Calculated properties

Ba2BiTaO6 (No. 25) ((100) in-plane biaxial strain of +4.5%, no out-of-plane cell relaxation) was studied in HSE06@PBE, where its calculated band gap equals 3.08 eV. When Ba2BiTaO6 (R-3) is measured, the band gap is 3.2 eV (film, 40 nm, optical absorption).